Cs2Ag3I2Br3 (C2/m) / DFT-HSE06 / volume: 37.9 Å³/atom
Ti-Ta-W compound TiTa2W5 (Pm, No. 6) / MACE-MPA-0 (machine-learned potential) / volume: 16.6 Å³/atom
CoNiCu4Al4 (Cm), at 4.5 GPa / DFT (LDA) / volume: 12.1 Å³/atom
Pt-Au-Sn compound Pt4Au3Sn (I4/mmm, No. 139) / DFT-PBEsol / volume: 16.3 Å³/atom
Pt5AgSi (platinum silver silicide) (P4/mmm, No. 123) / SG4 / volume: 15.3 Å³/atom
Ba2TiSnO6 (barium titanium tin oxide) (Fm-3m, No. 225) / SevenNet-0 (machine-learned potential) / volume: 13.9 Å³/atom
CaSnCl4 (calcium tin chloride) (C2/m, No. 12) / rev-vdW-DF2 / volume: 28.6 Å³/atom
SrAuO2 (strontium gold oxide) (P4/mmm, No. 123) / LAK / volume: 15.8 Å³/atom
BaIn6Si2 (barium indium silicide) (P4/mmm, No. 123) / optPBE-vdW / volume: 27.6 Å³/atom
L10 NiPt (P4/mmm) / MEAM (force field) / volume: 13.0 Å³/atom
Pd-Au-Sn compound Pd3Au2Sn3 (R-3m, No. 166) / PET-OMAD-S (machine-learned potential) / volume: 18.1 Å³/atom
Y3CuSe6 (P-1), +3% uniaxial strain along [001] / DFT (LDA) / volume: 23.5 Å³/atom
MgCdZn2Se2S2 (Cm, No. 8) / HISS+SOC / volume: 23.2 Å³/atom
TiNi2Au (P4/mmm) / mBEEF / volume: 13.1 Å³/atom
W-Ru-Co-Cu compound W4Ru2CoCu (Amm2, No. 38) / PET-OMat-S (machine-learned potential) / volume: 14.4 Å³/atom
Pt2Ge3Se5 (R-3m, No. 166) / DFT-PBEsol / volume: 19.4 Å³/atom
La2Co2Ge (lanthanum cobalt germanide) (R-3m, No. 166) / r2SCAN+rVV10 / volume: 23.8 Å³/atom
Co-Ni-Al compound CoNiAl (P3m1, No. 156) / DFT-HSE06 (remark: doubtful: the cell isn't fully relaxed) / volume: 12.7 Å³/atom
USb2O6 (P-3m1, No. 164) / DFT-PBEsol / volume: 13.1 Å³/atom; vs lab value: USb2O6 (C2/m): volume 14.96 Å³/atom (diffraction)
CdCr2VO6 (cadmium chromium vanadium oxide) (R3, No. 146), ordered, space group R3, 75% unlike pairs / DFT-r2SCAN / volume: 10.4 Å³/atom
Co2AgS4 (cobalt silver sulfide) (Fd-3m, No. 227), at a pressure of 2.5 GPa / PET-OMAD-S (machine-learned potential) / volume: 15.5 Å³/atom
CrVO4-type indium vanadate, at a pressure of 10 GPa / DFT-r2SCAN / volume: 12.1 Å³/atom; vs lab value: InVO4 (Cmcm) at ambient pressure: volume 13.53 Å³/atom (diffraction)
CrTa4NbB6 (P2/m) / HSE12s / volume: 11.4 Å³/atom
Rb2AgTlF6 (C2/m), +1% uniaxial strain along [100] / DFT-HSE06 / volume: 18.8 Å³/atom